Calculated properties

| Compound | Space group | Method | Remark | Result | observed |
|---|---|---|---|---|---|
| Ag₃AuNi₆Sn₂ | P3m1 | r2SCAN meta-GGA | - | density 9.696 g/cm3; average nearest-neighbor distance 2.547 Å; a-axis lattice constant 4.971 Å; c 8.883 Å; mean nearest-neighbour (NN) distance of tin for a coordination number of 9 2.739 Å | - |
| Ca₅SeSrTe₅ | Cm | HSE06 hybrid DFT | - | density 4.314 g/cm3; average nearest-neighbor distance 3.111 Å; a-axis lattice constant 7.793 Å; lattice parameter b 13.51 Å; c 7.789 Å; conventional-cell β 109.4 deg | - |
| Cd₂NbO₇Ta | Cm | r2SCAN meta-GGA | - | density 5.933 g/cm3; average nearest-neighbor distance 1.930 Å; a-axis lattice constant 6.788 Å; lattice parameter b 9.371 Å; c 5.467 Å; conventional-cell β 100.6 deg | - |
| As₂Bi₆SbSn₃ | C2/m | r2SCAN meta-GGA | - | density 8.678 g/cm3; average nearest-neighbor distance 3.059 Å; a-axis lattice constant 7.692 Å; lattice parameter b 13.14 Å; c 7.539 Å; conventional-cell β 109.1 deg | - |
| Pt6AlIn | Fm-3m | r2SCAN meta-GGA | - | density 17.61 g/cm3; average nearest-neighbor distance 2.797 Å; a-axis lattice constant 7.910 Å; mean nearest-neighbour (NN) distance of platinum for a coordination number of 12 2.797 Å | - |
| VCr2Pd | Ama2 | DFT (PBEsol) | - | density 8.620 g/cm3; average nearest-neighbor distance 2.387 Å; a-axis lattice constant 4.645 Å; lattice parameter b 6.593 Å; c 6.576 Å; mean nearest-neighbour (NN) distance of chromium for a coordination number of 14 2.701 Å | - |
| AgBrCl₅Cs₂Cu | Fmm2 | r2SCAN meta-GGA | - | density 4.092 g/cm3; average nearest-neighbor distance 2.578 Å; a-axis lattice constant 10.37 Å; lattice parameter b 10.82 Å; c 10.05 Å; average Br nearest-neighbor distance 2.434 Å | - |
| Nb₂PdSeTe₅ | Cm | r²SCAN+rVV10 | - | density 6.991 g/cm3; average nearest-neighbor distance 2.670 Å; a-axis lattice constant 13.73 Å; lattice parameter b 3.539 Å; c 11.18 Å; conventional-cell β 118.1 deg | - |
| Al₂AuGaY₃Zn₂ | Amm2 | r2SCAN meta-GGA | - | density 6.567 g/cm3; average nearest-neighbor distance 2.786 Å; a-axis lattice constant 4.262 Å; lattice parameter b 12.12 Å; c 7.033 Å; mean nearest-neighbour (NN) distance of aluminum for a coordination number of 12 3.040 Å | - |
| CuHf₂PtZr₂ | Pm | r2SCAN meta-GGA | - | density 11.44 g/cm3; average nearest-neighbor distance 2.857 Å; mean nearest-neighbour (NN) distance of hafnium for a coordination number of 13 3.095 Å; mean nearest-neighbour (NN) distance of zirconium for a coordination number of 13 3.095 Å | - |
| Hf₄Ni₃PdTi₄ | Pm | r2SCAN meta-GGA | - | density 9.713 g/cm3; average nearest-neighbor distance 2.484 Å; a-axis lattice constant 6.426 Å; lattice parameter b 4.249 Å; c 7.438 Å; conventional-cell β 90.23 deg | - |
| Al₆Co₈GaIn | Fmmm | r2SCAN meta-GGA | - | density 7.224 g/cm3; average nearest-neighbor distance 2.445 Å; a-axis lattice constant 5.732 Å; lattice parameter b 8.107 Å; c 16.18 Å; mean nearest-neighbour (NN) distance of gallium for a coordination number of 8 2.496 Å | - |
| Ba₄Ge₄MgZn₃ | Imm2 | r2SCAN meta-GGA | - | density 5.150 g/cm3; average nearest-neighbor distance 2.888 Å; a-axis lattice constant 4.498 Å; lattice parameter b 19.46 Å; c 7.812 Å; mean nearest-neighbour (NN) distance of zinc for a coordination number of 3 2.586 Å | - |
| ordered PtSe₀.₇₅S₀.₂₅ | P1̄ | HSE06 hybrid DFT | - | density 11.50 g/cm3; average nearest-neighbor distance 2.371 Å; a-axis lattice constant 6.619 Å; lattice parameter b 6.696 Å; c 6.839 Å; mean nearest-neighbour (NN) distance of sulfur for a coordination number of 4 2.336 Å | - |
| BiI₂Nd₂O₈Sb₃ | I4mm | DFT (PBEsol) | - | density 7.334 g/cm3; average nearest-neighbor distance 2.357 Å; a-axis lattice constant 5.477 Å; c 18.79 Å; mean nearest-neighbour (NN) distance of bismuth for a coordination number of 4 2.295 Å; mean nearest-neighbour (NN) distance of antimony for a coordination number of 4 2.163 Å | - |
| Bi4Se7S | Cm | HSE06+D3 | - | density 7.153 g/cm3; average nearest-neighbor distance 2.563 Å; a-axis lattice constant 16.61 Å; lattice parameter b 4.140 Å; c 12.09 Å; conventional-cell β 127.5 deg | - |
| NbVMo2F12 | I4/mmm | r2SCAN meta-GGA | not the ground state; doubtful: two programs disagree under PBEsol | density 3.476 g/cm3; average nearest-neighbor distance 2.014 Å; mean nearest-neighbour (NN) distance of vanadium for a coordination number of 6 2.053 Å | - |
| B₂CrNb₂ | P4/mbm | DFT (PBEsol) | - | density 7.697 g/cm3; average nearest-neighbor distance 2.164 Å; a-axis lattice constant 5.894 Å; c 3.222 Å; mean nearest-neighbour (NN) distance of chromium for a coordination number of 4 2.384 Å | a = 5.925, c = 3.24 Å (powder, experimental cell quoted from ICSD 613529) |
| Ag₂Ca₂CuNi₇ | Pm | r2SCAN meta-GGA | - | density 7.661 g/cm3; average nearest-neighbor distance 2.573 Å; a-axis lattice constant 4.918 Å; lattice parameter b 4.894 Å; c 6.936 Å; conventional-cell β 90.25 deg | - |
| CaCrMoO₆ | Cm | r2SCAN meta-GGA | - | density 3.586 g/cm3; average nearest-neighbor distance 1.826 Å; a-axis lattice constant 10.22 Å; lattice parameter b 3.805 Å; c 7.004 Å; conventional-cell β 105.1 deg | - |
| CoCu₄Pt₂ | P1 | DFT (PBEsol) | - | density 13.41 g/cm3; average nearest-neighbor distance 2.527 Å; a-axis lattice constant 4.476 Å; lattice parameter b 4.503 Å; c 4.537 Å; mean nearest-neighbour (NN) distance of platinum for a coordination number of 12 2.613 Å | - |
| Au₃Bi₂F₁₈Sb | Immm | DFT (PBEsol) | - | density 4.955 g/cm3; average nearest-neighbor distance 2.008 Å; a-axis lattice constant 6.137 Å; lattice parameter b 8.647 Å; c 18.60 Å; mean nearest-neighbour (NN) distance of antimony for a coordination number of 6 1.914 Å | - |
| CaRu2SO5 | Cm | DFT (PBEsol) | - | density 4.885 g/cm3; average nearest-neighbor distance 2.012 Å; a-axis lattice constant 5.332 Å; lattice parameter b 9.236 Å; c 4.944 Å; conventional-cell β 98.44 deg | - |
| HgMgSe₂Te₂Zn₂ | C2 | HSE06 hybrid DFT | - | density 5.629 g/cm3; average nearest-neighbor distance 2.571 Å; a-axis lattice constant 13.74 Å; lattice parameter b 6.060 Å; c 6.073 Å; conventional-cell β 116.2 deg | - |